DFT results

formula & space group & system & functional & remark & V/N [Å³ per atom] & expt. \\
\hline
Ru3Pt2Ag & Cm & -0.5% biaxial strain in the (001) plane & r2SCAN & - & 15 & - \\
CdPb3S4 & P-43m & - & PBEsol & - & 32 & - \\
As4CdGe2Zn & I-4 & under uniaxial strain of +1.6% in the [001] direction & r2SCAN & - & 24 & - \\
Ag2AlCaSe4 & I222 & - & PET-OMat-S (machine-learned potential) & - & 24 & - \\
NiRu2 & Cmcm & - & r2SCAN & - & 13 & - \\
ZrSeS & P-4m2 & +1% uniaxial strain along [100] & N12 & - & 24 & - \\
Nb2WVSe8 & Cmmm & - & r2SCAN & - & 23 & - \\
As3Mo2P5W2 & Cm & at 6 gigapascals & PBEsol & - & 15 & - \\
Mn3As & Cmcm & - & PBEsol & not the ground state & 12 & - \\
antiperovskite Ba3OSn & Pm-3m & - & MACE-MPA-0 (machine-learned potential) & - & 33 & volume = 32.34 Å³/atom (diffraction) \\
Fe5GeV4 & P4/mmm & - & r2SCAN & doubtful & 13 & - \\
Ga2Hf3 & P4/mbm & (001) plane strained biaxially by +1% & PET-OMAD-S (machine-learned potential) & - & 19 & - \\
CLu2N2O2 & P-3m1 & - & SevenNet-l3i5 (machine-learned potential) & - & 13 & - \\
carbon ditelluride & Cmce & - & r2SCAN+rVV10 & - & 33 & - \\
Ag5Si & Amm2 & - & PET-MAD-S 1.6 (machine-learned potential) & - & 17 & - \\
PtNi7 & Cmmm & +2.4% biaxial strain in the (001) plane & MEAM (force field) & - & 12 & - \\
Mo2Se6W & P-6m2 & (0001) plane strained biaxially by +1.5% & GFN1-xTB (tight binding) & doubtful: it relaxed to a cell whose proportions differ from the given one's by over 8% & 21 & - \\
Cr13Sn3 & Pm-3m & - & PET-OMat-S (machine-learned potential) & - & 14 & - \\
CaCl6Li2Pb & R3 & under uniaxial strain of -3% in the [0001] direction & r2SCAN & - & 24 & - \\
AsCoCu & F-43m & - & PBEsol & - & 14 & - \\
CdPb2S3 & I4/mmm & - & LDA & - & 23 & - \\
CoFePd6 & P4/mmm & - & PBEsol & - & 14 & - \\
Au2CdS3SeSi & Cm & - & r2SCAN & - & 23 & - \\
Co4Ir3 & Immm & - & BEEF-vdW & doubtful & 13 & - \\
Pt3Al & Pmmn & - & EAM (force field) & - & 15 & - \\
SeSr4Te3 & Cmmm & under uniaxial strain of -2.4% in the [100] direction & PET-MAD-S 1.6 (machine-learned potential) & - & 35 & - \\
La2Cu2O5 & Pbam & - & PBEsol & - & 12 & volume = 12.52 Å³/atom (296 K, diffraction) \\
Al2In2P3Sb & R3m & (11-20) plane strained biaxially by -2% & r2SCAN & - & 24 & - \\
BIn3P4 & Amm2 & - & GFN1-xTB (tight binding) & - & 23 & - \\
GaAlN2 & P3m1 & P3m1 order with 12% unlike pairs & PBEsol & - & 11 & - \\
inverse perovskite Ca3OSn & - & (110) plane strained biaxially by -1.5% & WC & - & 21 & unstrained Ca3OSn (Pm-3m): volume = 22.59 Å³/atom (diffraction) \\
bcc tantalum & - & - & r2SCAN & - & 18 & volume = 18.06 Å³/atom (diffraction) \\